When a neutral interstitial H atom in Ti in Fm-3m (36-site supercell, all Δμ = 0 relative to the elemental phases) is calculated with rev-vdW-DF2 (remark: doubtful: it includes the strain energy of another functional's geometry), the formation energy is -0.67 eV.

We ran rev-vdW-DF2 on GeBi2Se2Te2 in R3m and found that its E_form is -0.23 eV atom⁻¹.

When Sn2GeSi5 in P1 is calculated with DFT (PBEsol), the E_mix (ref. Sn3Si5 and Ge3Si5, both Cm) is 20.83 meV/atom.

When In6SbAs2P3 in P31m is calculated with DFT (PBE), the longitudinal wave velocity of the polycrystalline aggregate is 4.095 km/s, the transverse sound velocity v_t of the polycrystalline aggregate is 2.248 km/s and the θ_D^el is 242.8 K.

We ran DFT (PBEsol) on ZrMoP in P-62m (remark: doubtful) and found that its mean density of states in a window of roughly ±0.2 eV centred on E_F is 0.394 states/eV per atom.

We ran PBE+D3 on a (111)-oriented film of AuCu3 (ca. 11 Å thick) and found that its workfunction is 4.97 eV.

We ran revPBE on a (100)-oriented rutile SnO2 surface in P42/mnm (slab thickness = 11.9 Å) and found that its ionization energy is 7.93 eV. Experimentally, SnO2 (P42/mnm) has an ionisation energy of 8.6 eV.

When ordered Ba0.25Sr0.25Ca0.5NbO3 in I4mm is calculated with r2SCAN meta-GGA, the mean density of states in a window of roughly ±0.4 eV centred on E_F is 0.254 states/eV per atom.

We ran DFT-LDA on a (001)-oriented NaCl-type InP surface (slab thickness = 11.1 Å) (remark: doubtful: it includes the strain energy of another functional's geometry) and found that its surface energy γ is 0.54 J/m2. In the lab, InP (F-43m) shows a surface energy of 0.86 J/m² (single crystal, (110) face, indentation bend fracture).

We ran SevenNet-0 (machine-learned potential) on SrCaPt3O8 in R3m and found that its transverse sound velocity v_t of the polycrystalline aggregate is 2.266 km/s and its θ_D^el is 313.6 K.

When a 2D sheet of ordered InTe0.5Se0.5 in R3m (1-layer) is calculated with HSE06@PBE (remark: doubtful), the electron affinity (EA) is 3.92 eV.

When a (10-10)-oriented Ta2N surface in P-3m1 (slab thickness = 8.1 Å) is calculated with DFT (PBE), the workfunction is 4.01 eV.

We ran rev-vdW-DF2 on a 2D sheet of orthorhombic AgF2 (1-layer) and found that its energy of cleavage is 0.55 J/m2.

We ran LDA+SOC on a 2D sheet of 4Ha-NbSe2 (1-layer) and found that its workfunction is 5.82 eV. In the lab, NbSe2 (P63/mmc) shows a work function of 5.9 eV.

We ran DFT (PBEsol) on CaSO4 in F-43m and found that its cell parameter a is 8.458 Å, its density ρ is 1.494 g/cm^3, its mean nearest-neighbor separation is 1.595 Å and its smallest interatomic separation is 1.477 Å. Experimentally, CaSO4 (anhydrite, Cmcm) has a density of 2.93 g/cm³ (pigment, specific gravity).

We ran revPBE+D3(BJ) on In3GaN3As in P3m1 (remark: doubtful: it includes the strain energy of another functional's geometry) and found that its E_form is 0.12 eV atom⁻¹.